Within r2SCAN, UNi2Be3 (P6/mmm) is found to have a volume of 12.1 Å3/atom. tetragonal RhRb4O5 (I4, no. 79) was studied in r2SCAN, where its volume equals 21.4 Å3/atom. Within r²SCAN+rVV10, tetragonal NbTa8S (P4/nmm, no. 129) is found to have a ΔEf of -0.24 eV/atom. Within r2SCAN, orthorhombic VLiRb2O4 (Cmc2_1, no. 36) is found to have a mass per unit volume of 3.61 g/cm3, a decomposition energy (negative if stable) of -21 meV per atom and a cohesive energy (E_coh) of 4.83 eV/atom. Within r²SCAN+U, AlMoO4 (Cmmm) is found to have a B0 of 245 GPa. Tc2FeBe3 (P63/mmc) was studied in r2SCAN, where its modulus of rigidity (G) equals 136 GPa and its modulus of elasticity equals 337 GPa. monoclinic K6Te5 (C2/m, no. 12) was studied in PBE, where its ΔEf equals -0.86 eV/atom. Within r2SCAN, hexagonal Sn3Rh2CoGd3 (P-62m, no. 189) is found to have a B0 of 108 GPa. monoclinic CuK3O2I (P2_1/m, no. 11) was studied in r2SCAN, where its ΔEf equals -1.24 eV/atom. Within r²SCAN+rVV10, Sr2P2Se6 (P21/c) is found to have a volume of 26.7 Å3/atom. Measurements on it find a volume of 26.68 Å³/atom (diffraction). Within PBEsol+DMFT at 600 K, Sr2Mn2O5 (Pbam) (double counting: following, kelvin: 600) is found to have a magnetic-ion share of the DOS at whichever edge of that gap has the smaller share of 64 %. Within r2SCAN, rhombohedral NpCsF6 (R-3, no. 148) (remark: the magnetic order is undecided) is found to have a maximum local magnetic moment of 1.77 Bohr magnetons, a spontaneous magnetization of 0.15 T and an energy advantage of parallel spin alignment over the best alternative arrangement of 0.0 meV per magnetic atom. Within r2SCAN, cubic PdAgO3 (Im-3, no. 204) is found to have an O p character at EF of 40 %. Within r²SCAN+U+rVV10, RbMnTiO4 (C2/m) is found to have a calculated minimum direct band gap of 1.58 eV. Within r2SCAN, orthorhombic Li5Rb2B7O14 (Ama2, no. 40) is found to have a volume of 10.9 Å3/atom. Experimentally, Li5Rb2B7O14 (Ama2) has a volume of 10.79 Å³/atom (296 K, diffraction). monoclinic Mn2NaF6 (C2/m, no. 12) was studied in PBE, where its ΔEf equals -2.48 eV/atom. monoclinic Li3B13N14 (P2_1, no. 4) was studied in r²SCANh, where its net spin moment equals 0.00 μ_B/atom. Within r2SCAN, tetragonal Fe2ScH4 (I4_1/a, no. 88) is found to have a mass per unit volume of 4.87 g/cm3, a decomposition energy (negative if stable) of 102 meV per atom, a cohesive energy (E_coh) of 3.48 eV/atom and a density of states at the Fermi level of 0.23 per eV per atom. tetragonal beryllium aluminate (I-42d, no. 122) was studied in r2SCAN, where its net spin moment equals 0.00 μ_B/atom. Within r²SCAN+rVV10, monoclinic PbCsSb (C2/m, no. 12) is found to have a ΔEf of -0.46 eV/atom. Within r²SCAN+U, orthorhombic RuFeO4 (Cmmm, no. 65) is found to have a volume of 10.5 Å3/atom. Gd11CuSiS15 (P1) was studied in r2SCAN (remark: the magnetic order is undecided), where its net spin moment equals 0.25 μ_B/atom. hexagonal yttrium platinum antimonide (P6_3mc, no. 186) was studied in r2SCAN, where its mass per unit volume equals 10.00 g/cm3, its decomposition energy (negative if stable) equals 113 meV per atom, its cohesive energy (E_coh) equals 5.36 eV/atom and its density of states at the Fermi level equals 0.09 per eV per atom. Within r²SCAN+U, orthorhombic PtMn2CaO6 (Cmmm, no. 65) is found to have a volume of 10.9 Å3/atom.